Computed values

formula	space group	case	lab value	functional	result
ScVAs₃I₃	Pm	(001) in-plane biaxial strain of -1.2%	-	DFT (LDA)	electronic DOS in a window of about ±0.2 eV centered on the Fermi energy 0.547 states/eV per atom; spin polarization ratio near the Fermi energy 69.81 %; largest single-site spin moment (m_max) 2.406 Bohr magnetons
Pt₂Pd₄Ge₂Si	Pm	-	-	PET-OMat-S (machine-learned potential)	lowest zone-center optical phonon frequency (negative if imaginary) 32.86 cm-1
K2NiF4-type Sr₂RuO₄	-	(100) in-plane biaxial strain of +2%	unstrained Sr2RuO4 (I4/mmm): a = 3.863, c = 12.718 Å (5 K, neutron powder diffraction); unstrained Sr2RuO4 (K2NiF4 type, I4/mmm): density 5.911 g/cm³	DFT-PBE	unit cell dimension c 13.14 angstrom; D_calc 5.694 g/cm³; mean nearest-neighbour (NN) spacing 2.151 angstrom; minimum distance from O to its nearest neighbors 1.909 angstrom; maximum first-shell O–neighbour separation r_max 2.119 angstrom; lattice strain perpendicular to the (100) planes -1.625 %
SbTaN2O	Fmmm	-	-	DFT-PBEsol	calculated bandgap 0.29 eV